formula	symmetry	functional	remark	cell volume per atom [Å3/atom]	measured
Ni2Cu3Ag	Amm2	PBEsol	-	11.9	-
TiZrPb2O6	Pmm2	MACE-MPA-0 (machine-learned potential)	doubtful: it relaxed to a cell whose proportions differ from the given one's by over 8%	14.7	-
Ga2In2P3As	Cm	PBE	-	24.3	-
HfGeSi4N8	I-4	GFN1-xTB (tight binding)	-	11.3	-
SnZn2Mg2SiO8	Imm2	vdW-DF-cx	-	10.8	-
ReWMoS6	Cm	r2SCAN+rVV10	-	18.0	-
AlCoAgO3	Imm2	CHGNet 0.3.0 (machine-learned potential)	not the ground state	11.7	-
HgMg5STe3Se2	Cm	PBEsol	-	29.2	-
AlInScBP4	Cm	r²SCAN	-	18.8	-
ZrHf4CN4	Imm2	PET-MAD-S 1.6 (machine-learned potential)	-	11.9	-
SrLa2In	Fm-3m	PET-MAD-S 1.6 (machine-learned potential)	-	33.3	-
GaAl2As3	Cmc2_1	PET-OMAD-S (machine-learned potential)	-	22.9	-
PtNiSi2	Pmc21	LDA	-	13.1	-
alpha-Pt2Si	-	PET-OMAD-S (machine-learned potential)	doubtful	15.2	volume = 15.49 Å³/atom (diffraction)
NiPdGe2	Pmn2_1	PBEsol	-	14.6	-
ordered CsI0.5Br0.5	P4/mmm	PET-OMat-S (machine-learned potential)	-	56.0	-